Computed values

wurtzite AlP (112̄0), thickness t = 3.9 Å
functional: LDA
ionization potential (IP): 6.16 eV

LuTlPI, sheet
functional: WC
remark: doubtful
ionization potential (IP): 5.24 eV

BiS₂Sc₃Se₂Te₂, atomically thin sheet
functional: LDA
remark: doubtful
ionization potential (IP): 6.01 eV

InSb, (110)-oriented slab, thickness: approx. 11 Å
functional: PBE
ionization potential (IP): 4.44 eV

trigonal AlCu₂InO₄ (101̄0) (space group P3̄m1, no. 164), thickness t = 13.5 Å
functional: r²SCAN+rVV10
ionization potential (IP): 4.84 eV

Ge₂SSe, neutral Se vacancy (V_{Se}) in a sheet, 32-atom supercell
functional: r2SCAN
remark: doubtful
ionization potential (IP): 4.59 eV

r-BN (space group R3m, no. 160), atomically thin sheet, 2-layer stack
functional: HSE06
remark: doubtful
ionization potential (IP): 6.55 eV

W2MoS4Se2, sheet
functional: HSE06
remark: doubtful
ionization potential (IP): 6.19 eV

orthorhombic AlInN₂ (0 1 0) (space group Pmc2₁, no. 26), thickness t = 5.8 Å
functional: PBEsol
ionization potential (IP): 5.31 eV

wurtzite MgTe (112̄0), thickness t = 6.8 Å
functional: PBEsol
ionization potential (IP): 5.80 eV

trigonal HgSeTeZn (112̄0) (space group P3m1, no. 156), thickness t = 6.5 Å
functional: PBE+D3
ionization potential (IP): 5.50 eV

α-cristobalite O₂Si (1 0 0), thickness t = 10.2 Å
functional: HSE06@PBE
ionization potential (IP): 8.41 eV
expt.: O2Si (amorphous): ionisation energy = 9.4 eV

wurtzite SZn (101̄0) (space group P6₃mc, no. 186), thickness t = 13.3 Å
functional: LDA
ionization potential (IP): 6.29 eV
expt.: SZn (phase not stated): ionisation energy = 7.5 eV (photothreshold)

monoclinic Cu₂S₃Sn (0 1 0) (space group Cc, no. 9), thickness t = 17.4 Å
functional: PBE+D3(BJ)
ionization potential (IP): 4.91 eV
expt.: Cu2S3Sn (Cc): ionisation energy = 5.18 eV (powder, photoemission yield spectroscopy)

orthorhombic GeO₄Si (0 1 0) (space group Cmmm, no. 65), thickness t = 12.3 Å
functional: PBEsol
ionization potential (IP): 7.82 eV

hexagonal Na3P (space group P63/mmc), (0001) surface, 17.5 Å film
functional: HSE06@PBE
remark: doubtful: the k-mesh, or the interpolation on it, may be too coarse
ionization potential (IP): 3.09 eV